DFT results

Compound	Space group	Case	experiment	Functional	Remark	Average volume per atom [Å³/atom]
ReSSe	P63mc	at 2 GPa	-	PBE+D3(BJ)	-	17.2
rhombohedral Co3Au3Sn2	R3m, #160	-	-	LAK	doubtful	19.1
ZrP	Fm-3m	-	volume 18.30 Å³/atom (diffraction)	DFT-PBEsol	-	17.9
tetragonal Sr2HfTiO6	P4/mmm, #123	at 6 GPa	-	DFT-PBE	-	12.8
tetragonal HgSiF6	P4/mmm, #123	-	-	DFT (LDA)	-	17.4
fluorite TiO2	-	-	TiO2 (P42/mnm): volume 10.41 Å³/atom (diffraction)	GFN1-xTB (tight binding)	-	9.0
FeCoSi4	R-3m	+2.4% biaxial strain in the (0001) plane	-	DFT-PBEsol	-	13.0
trigonal ordered In0.5Ga0.5N	P3m1, #156	+0.75% uniaxial strain along [1-100]	-	PET-MAD-S 1.6 (machine-learned potential)	-	13.5
monoclinic Ge8S3Se2Te3	C2/m, #12	at 3 GPa	-	SevenNet-l3i5 (machine-learned potential)	-	22.1
Ta	Im-3m	at 4 GPa	Ta (Im-3m) at ambient pressure: volume 18.06 Å³/atom (diffraction)	spline MEAM (force field)	-	18.0
ZrCo6Si2Ge4	P-6m2	-	-	DFT (LDA)	-	12.1
cubic Pd3Cd7	Im-3m, #229	-	-	DFT (r2SCAN)	-	21.0
SnGe	F-43m	at 4.5 GPa	-	DFT-PBE	-	27.6
Pt2Mo-type VNi2	-	+2% uniaxial strain along [100]	unstrained VNi2 (Immm): volume 11.57 Å³/atom (diffraction)	DFT (LDA)	-	10.7
NbW2	I4/mmm	-	-	revPBE	-	16.8
hexagonal TaSiC2	P63mc, #186	+1.2% biaxial strain in the (0001) plane	-	SevenNet-0 (machine-learned potential)	doubtful: it relaxed to a cell whose proportions differ from the given one's by over 8%	12.1